Calculated properties

Formula & Symmetry & Case & experiment & Functional & Remark & Result \\
\hline
Ba3InS4Cl & I4/mcm & on the r2SCAN+rVV10 structure & - & G₀W₀@r²SCAN, plus r²SCAN's shift by spin-orbit coupling & - & calculated band gap 4.51 eV \\
Sc3CrO6 & R-3 & - & - & PBE & - & formation energy -3.15 eV/atom \\
rutile ferrous fluoride & - & - & volume 12.17 Å³/atom (diffraction) & revPBE+D3 & D3 may have made this false & volume 12.5 Å³/atom \\
bcc chromium metal & - & - & shear modulus 115 GPa (polycrystal, 298 K), Young's modulus 290 GPa (bcc, 293 K), Poisson's ratio 0.21 (isotropic), C11 350 GPa (bcc, single crystal, 298 K), C12 67.8 GPa (single crystal, 293 K) & vdW-DF3-opt2 & - & isotropic shear modulus 130 GPa; isotropic Young's modulus 327 GPa; isotropic Poisson's ratio 0.254; elastic constant C11 481 GPa; elastic constant C12 91.8 GPa; elastic constant C13 91.8 GPa \\
Co2SiO4 & Pnma & - & a = 10.3, b = 6.003, c = 4.782 Å (300 K, diffraction, on the paper's own axes) & LAK & - & lattice constant a 10.359 Å; lattice constant b 6.051 Å; lattice constant c 4.802 Å \\
orthorhombic palladium disulfide & - & - & - & r²SCAN+D3 & - & calculated least direct gap 1.00 eV \\
rock-salt thulium monoarsenide & - & - & a = 5.711 Å (diffraction) & r²SCAN+D4 & - & lattice constant a 5.700 Å \\
scheelite-type lead(II) tungstate & - & - & volume 14.91 Å³/atom (diffraction) & LDA & - & volume 14.2 Å³/atom \\